DFT results

CaWF6 (Fm-3m)
functional: DFT-LDA
remark: doubtful: it includes the strain energy of another functional's geometry
enthalpy of formation: -3.05 eV atom⁻¹

ZrSnPt3Se10 (P3m1), under biaxial strain of -0.8% in the (0001) plane
functional: rVV10
density of electronic states g(E) within roughly 0.4 eV on either side of the Fermi level: 0.213 states/eV per atom
E(ε) − E(0): 1.344 meV atom⁻¹
average in-plane stress (tensile positive): -1.133 GPa

MnRu2PtNi4 (P4/mmm)
functional: DFT-LDA
net magnetization: 0.18 μB/atom

CsH3Cu2S2O10 (C2/m)
functional: GGA-PBEsol
mean atomic volume: 12.6 A^3/atom

CaNiSi3 (Cmmm)
functional: PET-OMat-S (machine-learned potential)
bulk elastic modulus: 93 GPa

IrSbTe (P213), under biaxial strain of +2% in the (111) plane
functional: HSE
mean atomic volume: 22.4 A^3/atom

In2AsSb (Aem2)
functional: MACE-MPA-0 (machine-learned potential)
mean atomic volume: 32.8 A^3/atom

MnCoZrSi2 (I-4m2)
functional: DFT-LDA
remark: doubtful
frequency of the lowest Γ-point optical mode (negative values denote imaginary frequencies): 153.8 1/cm

Li8SnPbO8 (Amm2)
functional: GLLB-SC
average electron effective mass: 0.71 m₀

RuCoCuAl (P4mm), under +4.5% shear between [001] and [110]
functional: rev-vdW-DF2
net magnetization: 0.37 μB/atom

C2H6Cd (P21/c), at 2 GPa
functional: HSE06+D3
theoretical energy gap: 4.95 eV

YSb (P4/mmm)
functional: r²SCAN
mean atomic volume: 27.5 A^3/atom
expt.: YSb (Fm-3m): volume = 29.28 Å³/atom (diffraction)

IrPdSi2 (Pmc21)
functional: MACE-MPA-0 (machine-learned potential)
remark: without LO-TO splitting
ω_max(Γ): 374 1/cm

3R graphite (C)
functional: r2SCAN+rVV10
reflectance R at λ = 589 nm: 27.30 %
589 nm refractive index: 2.526
optical extinction coefficient at a wavelength of 589 nm: 1.211
193 nm refractive index: 0.837
optical extinction coefficient at a wavelength of 193 nm: 0.631
expt.: C (diamond, Fd-3m): refractive index = 2.417 (average index)

MgZrBi (P4/nmm)
functional: SG4
frequency of the lowest Γ-point optical mode (negative values denote imaginary frequencies): 64.56 1/cm

Cd2Pb3S3Se2 (Imm2), constrained to the Mg2Pb3S3Se2 lattice
functional: HSE
theoretical energy gap: 0.74 eV